Measurements on unstrained Si (Fd-3m) find a volume of 20.02 Å³/atom (298 K, diffraction). We ran DFT (PBEsol) on hexagonal diamond silicon (uniaxially strained by +2.4% along [112̄0]) and found that its volume is 20 Å³ per atom.